## GaAl₂N₂P [Cm, #8], +1.2% biaxial strain in the (100) plane
HSE06 hybrid DFT results
calculated minimum direct band gap: 1.102 eV

## K₂HfCl₂I₄ [C2/m, #12]
rev-vdW-DF2 results
remark: without LO-TO splitting
ω_max(Γ): 294 cm^-1

## CoSi [P6₃/mmc, #194]
DFT (PBEsol) results
remark: without LO-TO splitting
ω_max(Γ): 357 cm^-1
observed: CoSi (P213): highest zone-centre phonon 420 cm⁻¹ (single crystal, infrared reflectivity)

## SnSi₄C₅ [P3m1, #156]
PET-MAD-S 1.6 (machine-learned potential) results
remark: without LO-TO splitting
ω_max(Γ): 935 cm^-1

## Pd₂AgSn₂ [P3̄m1, #164]
WC results
lowest zone-center optical phonon frequency (negative if imaginary): 82.22 cm^-1

## KMg₃ZnPAs₂ [Pmm2, #25]
r2SCAN meta-GGA results
calculated Eg: 1.48 eV

## Cs2KMoBr6 [Fm-3m]
BEEF-vdW results
highest spin moment of any atom: 2.518 Bohr magnetons

## NbTiGe [P6̄2m, #189]
BLYP results
remark: doubtful: the average over energy may be far from the value at the Fermi level itself, and can even change the other way
electronic DOS in a window of about ±0.2 eV centered on the Fermi energy: 0.809 states/eV per atom